{"formula": "In3Ga3P2As4", "sg": "P3m1", "case": "biaxially strained by +2.4% in the (11-20) plane", "xc": "r²SCAN", "mean atomic volume [Å^3/atom]": 25.5}
{"formula": "Pd2GaPb3", "sg": "Fmm2", "xc": "r²SCAN", "softest optical mode frequency at q = 0 (negative if unstable) [cm^-1]": 33.80}
{"formula": "ZnGa2SnO6", "sg": "R3", "xc": "MACE-MPA-0 (machine-learned potential)", "elastic stiffness constant C44 [GPa]": 53.04, "Voigt-Reuss-Hill Poisson ratio ν_VRH": 0.331, "speed of sound (longitudinal, polycrystalline) [km/s]": 6.384, "transverse elastic wave velocity in the polycrystal [km/s]": 3.207, "θ_D from the mean sound velocity [K]": 483.2}
{"formula": "Y2ScInN4", "sg": "Fmmm", "xc": "vdW-DF3-opt1", "remark": "doubtful: it includes the strain energy of another functional's geometry", "ΔH_f [eV atom⁻¹]": -1.49}
{"formula": "BaRh3Zn2", "sg": "P6/mmm", "xc": "OFR2", "remark": "doubtful: it includes the strain energy of another functional's geometry", "ΔH_f [eV atom⁻¹]": -0.30}
{"formula": "CoAgCuAl", "sg": "Pmmm", "case": "same cell size and shape as PtAgCuAl", "xc": "SCAN", "magnetic moment [μ_B/atom]": 0.45}
{"formula": "Nb2SSeTe2", "sg": "P3m1", "case": "P3m1 order with 20% unlike pairs", "xc": "optPBE-vdW", "remark": "doubtful: it includes the strain energy of another functional's geometry", "relative energy vs. the P3m1 ordering with 0% heteroatomic pairs [meV atom⁻¹]": -1.031}
{"formula": "Hf7AlN2", "sg": "Fm-3m", "xc": "HSE06", "bulk modulus B_0 [GPa]": 158}
{"formula": "NpH2", "sg": "Fm-3m", "case": "+2.4% equibiaxial strain in (001), other strain components zero", "xc": "TASK", "remark": "not the ground state", "calculated energy gap [eV]": 0.00}
{"formula": "NpCuSbO", "sg": "P4/nmm", "case": "[110]–[001] shear strain: +3.6%", "xc": "HSE06", "magnetic moment [μ_B/atom]": 0.81}
{"formula": "Ag3AuIn5Sn3", "sg": "Cm", "xc": "PBEsol", "ΔH_f [eV atom⁻¹]": -0.08}
{"formula": "hcp Ru", "sg": "P63/mmc", "case": "+0.8% biaxial strain in the (0001) plane", "xc": "r²SCAN", "calculated energy gap [eV]": 0.00, "experimental value": "unstrained Ru (P63/mmc): band gap = 0 eV (a metal, no gap)"}
{"formula": "Al4MnCu", "sg": "P4/mmm", "xc": "PET-OMat-S (machine-learned potential)", "elastic stiffness constant C44 [GPa]": 105.3, "Voigt-Reuss-Hill Poisson ratio ν_VRH": 0.282}
{"formula": "Ga2AlPAs2", "sg": "P3m1", "case": "at 3 GPa", "xc": "GFN1-xTB (tight binding)", "mean atomic volume [Å^3/atom]": 21.8}
{"formula": "Au2ScAsSe4", "sg": "I-4", "xc": "mBJ", "directionally averaged hole effective mass (harmonic mean) [m_0]": 0.831}
{"formula": "Cs2SnPbSe6", "sg": "P1", "case": "biaxially strained by +1% in the (001) plane", "xc": "PBEsol", "effective mass of electrons [m_0]": 0.48}